Benchmark for Li2ThN2 (P-3)

Volume. Calculations give 13.09 Å³/atom with MACE-MPA-0 (machine-learned potential), 12.78 Å³/atom with GGA-PBEsol, 13.04 Å³/atom with r²SCAN and 12.94 Å³/atom with r²SCAN+rVV10. In the lab it is 13.11 Å³/atom (diffraction).